{"compound": "delafossite copper indium oxide", "space_group": "R-3m", "method": "N12-SX", "calculated maximum bandgap in the neighbourhood of the Fermi energy [eV]": 1.730, "calculated E_LUMO − E_HOMO [eV]": 1.730}
{"compound": "Ba6S5Te", "space_group": "C2/m", "method": "SOGGA11-X", "calculated maximum bandgap in the neighbourhood of the Fermi energy [eV]": 4.566, "calculated E_LUMO − E_HOMO [eV]": 4.566}
{"compound": "BaHfWN4", "space_group": "P21/m", "method": "DD-RSH-CAM", "calculated maximum bandgap in the neighbourhood of the Fermi energy [eV]": 3.292, "calculated E_LUMO − E_HOMO [eV]": 3.292}
{"compound": "Ba2V3O9", "space_group": "P21", "system": "Br atom occupying a vanadium lattice site (Br_{V}) (site 2 of 3), 1/6 substitution", "method": "r2SCAN", "remark": "doubtful", "calculated maximum bandgap in the neighbourhood of the Fermi energy [eV]": 1.789}
{"compound": "K2AcLaS4", "space_group": "P2/m", "system": "neutral interstitial Cu (Cu_{i}), 32-atom simulation cell", "method": "HSE06", "calculated maximum bandgap in the neighbourhood of the Fermi energy [eV]": 3.225, "calculated E_LUMO − E_HOMO [eV]": 0.000}
{"compound": "orthorhombic magnesium germanium nitride", "space_group": "Pna21", "system": "As atom occupying a Mg lattice site (As_{Mg}), 12.5% As substitution", "experiment": "MgGeN2 (Pna21): band gap = 4.28 eV (film, optical transmittance)", "method": "B3LYP", "calculated maximum bandgap in the neighbourhood of the Fermi energy [eV]": 1.799, "calculated E_LUMO − E_HOMO [eV]": 1.799, "net magnetic moment of the simulation cell (spin only) [Bohr magnetons]": 1, "max. atomic spin moment ms [Bohr magnetons]": 0.253}
{"compound": "ordered CdS0.25Se0.5Te0.25", "space_group": "Amm2", "system": "neutral Se vacancy (V_{Se}), 32-atom simulation cell", "method": "HSE06", "calculated maximum bandgap in the neighbourhood of the Fermi energy [eV]": 1.556, "calculated E_LUMO − E_HOMO [eV]": 1.556}
{"compound": "bismuth dioxide", "space_group": "C2/c", "system": "P atom occupying a Bi lattice site (P_{Bi}) (6-fold site), 1/12 substitution", "experiment": "undoped BiO2 (C2/c): band gap = 2.0 eV (powder)", "method": "LDA", "calculated maximum bandgap in the neighbourhood of the Fermi energy [eV]": 0.855, "calculated E_LUMO − E_HOMO [eV]": 0.855}
{"compound": "BaTi2HfO6", "space_group": "Pmn21", "system": "Y atom occupying a Ba lattice site (Y_{Ba}), 1/4 substitution", "method": "HSE06", "calculated maximum bandgap in the neighbourhood of the Fermi energy [eV]": 1.510, "calculated E_LUMO − E_HOMO [eV]": 0.211, "net magnetic moment of the simulation cell (spin only) [Bohr magnetons]": 9, "max. atomic spin moment ms [Bohr magnetons]": 0.846}
{"compound": "rhenium ditelluride", "system": "neutral Te vacancy (V_{Te}) (site 1 of 4) in a sheet, 36-atom simulation cell", "method": "HISS", "calculated maximum bandgap in the neighbourhood of the Fermi energy [eV]": 1.024, "calculated E_LUMO − E_HOMO [eV]": 1.024}
{"compound": "cubic zirconium vanadate", "space_group": "Pa-3", "system": "Pd atom occupying a Zr lattice site (Pd_{Zr}), 1/4 substitution", "experiment": "undoped ZrV2O7 (Pa-3): optical gap = 2.05 eV (ceramic, 298 K, UV-vis absorption)", "method": "r2SCAN", "calculated maximum bandgap in the neighbourhood of the Fermi energy [eV]": 1.664, "calculated E_LUMO − E_HOMO [eV]": 1.664}
{"compound": "H6Cu3NiO6Cl2", "space_group": "R-3m", "system": "neutral O interstitial, 36-atom cell", "method": "GW (G0W0 from r2SCAN)", "remark": "doubtful", "calculated maximum bandgap in the neighbourhood of the Fermi energy [eV]": 2.985, "calculated E_LUMO − E_HOMO [eV]": 2.985}